HSE06 predicts that intermetallic ZrTiAg (No. 107) (+2% uniaxial strain along [100]) has a volume of 19 A^3/atom.
r²SCAN+SOC gives intermetallic Zr2ZnAgIn2 (No. 187) a volume of 20 A^3/atom.
rVV10 predicts that H2BiSbS4 (No. 8) has an E_form of -0.3 eV atom⁻¹.
SevenNet-l3i5 (machine-learned potential) predicts that La6CoO12 (R-3) has a min. optical phonon freq. at Γ (imag. as negative) of -206.2 cm-1.
PET-OMAD-S (machine-learned potential) gives intermetallic CaCu2Al3 (No. 191) an E_form of -0.3 eV atom⁻¹.
PET-OMat-S (machine-learned potential) gives Lu2Ni2Te (lutetium nickel telluride) (No. 187) a bulk elastic modulus of 85 GPa.
rev-vdW-DF2 predicts that WSTe (R3m) (at 2 GPa) has a calculated minimum vertical band gap of 1.407 eV.
r2SCAN predicts that cubic NbBaO3 has an a of 4.100 angstrom, a density of 6.706 g/cc, an average nearest-neighbor distance of 2.220 angstrom and an average distance d_avg from Ba to the 12 nearest atoms of 2.899 angstrom. Experiment gives NbBaO3 (Pm-3m) a = 4.039 Å (diffraction).